Simulation summary

compound, symmetry, system, experiment, method, remark, result
hexagonal Ta6GeSi2, P-62m, -, -, hybrid DFT (HSE06), -, cell volume per atom 16.5 A^3/atom
triclinic H2InCl5, P1, -, -, HSE06+D3(BJ), -, E_f -0.89 eV atom⁻¹
BeCdSe2, Pmc21, -, -, DFT (r2SCAN), without LO-TO splitting, maximum zone-center phonon frequency (no LO-TO splitting) 514 cm⁻¹
cubic boron arsenide, F-43m, +3% uniaxial deformation along [001], "unstrained BAs (zinc blende, F-43m): smallest direct gap 4.12 eV (300 K, spectroscopic ellipsometry)", hybrid DFT (HSE06), -, computed smallest valence-to-conduction band gap at the same k-point 3.901 eV; ΔE vs. the undeformed cell 10.19 meV/atom; longitudinal stress in uniaxial tension (+) or compression (−) 8.073 GPa